WC+SOC predicts that Ni (nickel) has a mean density of states in a window of roughly ±0.2 eV centred on EF of 1.708 states/eV per atom, an average electron speed at the Fermi level of 2.769 10⁵ m/s and a maximum atom-resolved spin moment of 0.663 Bohr magnetons. Experimentally, it has an ordered moment of 0.6 μB (fcc, for Ni, 0 K, neutron diffraction).
MS2 gives Ta3Co3Ge2Si (#174) a mean density of states in a window of roughly ±0.2 eV centred on EF of 0.672 states/eV per atom.
rev-vdW-DF2 gives α-quartz silicon(IV) oxide (#152) (-1% biaxial strain parallel to (0001)) a theoretical direct band gap of 6.491 eV. In the lab, unstrained SiO2 (P42/mnm) shows an optical gap of 8.75 eV (single crystal, 290 K, optical absorption threshold).
PBE predicts that HfTi3N2 (#38) (+1% biaxial strain parallel to (010)) has a mean density of states in a window of roughly ±0.2 eV centred on EF of 0.483 states/eV per atom.
PET-OMat-S (machine-learned potential) predicts that a freestanding sheet of ZrSnSe4 (ε_biax = -2.4% in plane) has a ΔE vs. the undeformed cell of 10.96 meV per atom and an avg. in-plane σ2D (tension > 0) of -1.803 N/m.
WC gives chalcopyrite CGSe (+3% biaxial strain parallel to (001)) a frequency of the lowest Γ-point optical mode (negative values denote imaginary frequencies) of 55.50 cm^-1.
r2SCAN gives TiNbSiGe (#25) (-1% biaxial strain parallel to (001)) a V/N of 15.6 Å³/atom.
PET-OMat-S (machine-learned potential) gives HfNiGe2Si2 (C2) an E_f of -0.08 eV atom⁻¹.